Computed values

At the WC level, GdCo5 [P6/mmm] (-3% uniaxial strain along [0001]) shows a magnetization M of 2.3 μB/atom. Experiment gives unstrained GdCo5 (P6/mmm) a saturation moment per atom of 0.2 μB. At the r2SCAN+rVV10 level, cubic perovskite lanthanum cobaltite (7.5 GPa) (remark: doubtful) shows a magnetization M of 0.3 μB/atom. Experiment gives LaCoO3 (phase not stated) a saturation moment per atom of 0.12 μB (10 K, tensile-strained epitaxial film on LSAT(110), magnetization curve). According to DFT (LDA), Fe$_2$PtNi$_9$ [P4/mmm] (under uniaxial strain of -1% in the [100] direction) has a magnetization M of 0.9 μB/atom. According to DFT (LDA), AgCuCr$_2$O$_4$ [C2/m] (shear strain of +6.75% between the [100] and [010] directions) has a magnetization M of 0.8 μB/atom. At the r2SCAN+rVV10 level, CrTaSe$_4$ [Cmmm] shows a magnetization M of 0.5 μB/atom. At the RPBE level, Sr2HfRuO6 [I4/m] (+0.8% uniaxial strain along [100]) shows a magnetization M of 0.2 μB/atom. According to DFT-PBEsol, PbTi$_2$NbO$_6$ [R32] has a magnetization M of 0.0 μB/atom. At the DFT-PBEsol level, Fe$_7$Ni [C2/m] shows a magnetization M of 2.2 μB/atom.